First-principles data

Ta4VC5 in C2/m / r2SCAN / formation enthalpy: -0.69 eV per atom
CuAu-ordered Ga₀.₅In₀.₅P in No. 115, +0.8% biaxial strain in the (001) plane / GFN1-xTB (tight binding) / strain energy: 0.904 meV per atom / avg. in-plane stress (+ = tension): 0.738 GPa
niobium / rSCAN / V/N: 18.2 A^3/atom [experiment: volume 17.98 Å³/atom (diffraction)]
rock salt aluminum nitride / rSCAN / energy relative to wurtzite: 176.7 meV per atom
monoclinic ordered Hf₀.₅Ti₀.₅S₂ in No. 10, on the lattice of HfZrS4 / PBE+D3(BJ) / mean nearest-neighbor separation: 2.480 Å / mean Ti-site bond distance (CN = 6): 2.469 Å
rhombohedral ordered In₀.₆Ga₀.₄Sb in No. 160, +1.5% biaxial strain in the (0001) plane / PBE (remark: doubtful) / average DOS within approximately ±0.2 eV of the Fermi level: 0.039 states/eV per atom
cubic cesium hexachlorogermanate in No. 225, -2.25% biaxial strain in the (001) plane, other dimensions held / PBEsol / mean nearest-neighbor separation: 2.581 Å / minimum first-shell distance around Cs: 3.535 Å / longest center-to-vertex distance in the Cs coordination polyhedron: 3.573 Å
cubic niobium-tin in No. 221 / PBE / V/N: 18.8 A^3/atom [experiment: Nb3Sn (Pm-3n): volume 18.64 Å³/atom (diffraction)]